Computed values

crystal & symmetry & case & experiment & functional & calculated E$_g$ (direct) [eV] \\
\hline
rhombohedral Na$_3$Li$_2$F$_5$ & R-3m & +4.5% strain along the [0001] axis, no transverse cell relaxation & - & DFT-PBEsol & 6.484 \\
monoclinic GeSiP$_2$O & Cc & - & - & B3LYP & 2.568 \\
B1 LiCl & - & - & band gap 9.5 eV (NaCl structure, approximate value) & PBE0@PBE & 8.342 \\
wurtzite MgTe & - & - & band gap 3.49 eV (β, wurtzite, direct) & GW (G0W0@PBE) & 3.526 \\
InGa3Al2As6 & P3m1 & -1% biaxial strain in the (11-20) plane & - & vdW-DF-C09 & 0.343 \\
cubic LiI & Fm-3m & at a pressure of 4 GPa & LiI (Fm-3m) at ambient pressure: band gap 6.0 eV & GW (G0W0@LDA) & 6.512 \\
YLuSi2O7 & C2 & +1% uniaxial strain along [001] & - & LAK & 5.518 \\
hexagonal WS$_2$ & P6$_3$/mmc & under biaxial strain of +2% in the (0001) plane, other dimensions fixed & unstrained WS2 (P63/mmc): smallest direct gap 2.0 eV (300 K, A exciton transition energy, exciton binding not added) & DFT-HSE06 & 2.098 \\
scheelite-type HfSiO4 & I41/a & - & - & revPBE & 5.063 \\
tetragonal CaFCl & P4/nmm & ε$_{biax}$ = -0.75% in the (001) plane & - & DFT (LDA) & 5.318 \\
trigonal Mg$_5$ZnO$_6$ & P31m & +2.25% [11-20]/[0001] shear strain & - & PBE+D3 & 2.935 \\
delta-GaSe & P63mc & +1.2% biaxial strain in the (0001) plane & GaSe (P63mc): band gap 2.3 eV (film, 3 layers, 77 K, scanning tunnelling spectroscopy) & r²SCAN+D3(BJ)-ATM & 1.193 \\
tetragonal InAlP$_2$ & P-4m2 & ε$_{biax}$ = -1% in the (001) plane & Al0.5In0.5P (alloy, F-43m): smallest direct gap 2.61 eV (film, 6e+17 carriers per cm³, p-type cladding layer in laser structure, photoreflectance) & B3PW91 & 2.826 \\
tetragonal Be$_3$CdO$_4$ & I-42m & - & - & HSE06@PBE & 4.644 \\
orthorhombic InS & Pnnm & -2.25% biaxial strain in the (001) plane & unstrained InS (orthorhombic, Pnnm): smallest direct gap 2.58 eV (single crystal, 10 K, optical absorption) & PBE0 & 2.636 \\
rhombohedral Pb$_4$CdSeTe$_4$ & R3m & - & - & DFT-PBE & 0.849 \\
monoclinic RbSb$_2$ & C2/m & - & - & HSE06@PBE & 1.200 \\
cubic AlP & F-43m & constrained to the AlAs lattice & unstrained AlP (zincblende, F-43m): smallest direct gap 3.63 eV (4 K, optical) & DFT-PBEsol & 2.228 \\
cubic CsRbO & F-43m & under biaxial strain of -1.5% in the (001) plane, other dimensions fixed & - & DFT-r2SCAN & 2.437 \\
monoclinic PtP$_2$SnSe$_6$ & C2 & -0.5% [001] uniaxial strain & - & HSE06@PBE & 1.299 \\
TlCu3O2 & R-3m & - & - & DFT-PBE & 0.889 \\
Al2InGaO6 & R3 & - & - & DFT-r2SCAN & 4.123 \\
monoclinic Ga$_2$SbBr & Cm & - & - & HSE06@PBE & 1.018 \\
monoclinic In$_3$AlN$_4$ & C2/m & - & - & HSE06@PBE & 1.621 \\
NaBiF6 (sodium hexafluorobismuthate) & No. 225 & - & - & GW (G0W0@PBE) & 6.975 \\
alpha-WO$_3$ & P4/ncc & at a pressure of 2 GPa & WO3 (P21/c) at ambient pressure: smallest direct gap 3.5 eV (direct optical gap, photoelectrochemical) & HSE06@PBE & 2.783 \\
monoclinic CdZn$_3$O$_4$ & Cm & ε$_{biax}$ = +2% in the (100) plane & CdZn3O4 (alloy, P63mc): band gap 2.46 eV (film, near-band-edge luminescence) & LAK & 0.976 \\
trigonal MgZn$_2$Se$_3$ & P3m1 & - & - & DFT-PBE & 1.505 \\
Ga3Sc2InN6 & P3m1 & - & - & DFT (LDA) & 0.794 \\
trigonal K$_3$Sb$_2$Cl$_9$ & P321 & ε$_{biax}$ = +3% in the (0001) plane & - & DFT-PBEsol & 2.669 \\
trigonal CdZn$_4$S$_5$ & P3m1 & ε$_{biax}$ = +1% in the (0001) plane & CdZn4S5 (alloy, F-43m): band gap 3.25 eV (film, 190 nm, optical absorption) & DFT-PBE & 1.708 \\
Sb$_2$Te$_3$ & - & 2D sheet & - & PBE+D3(BJ) & 0.874 \\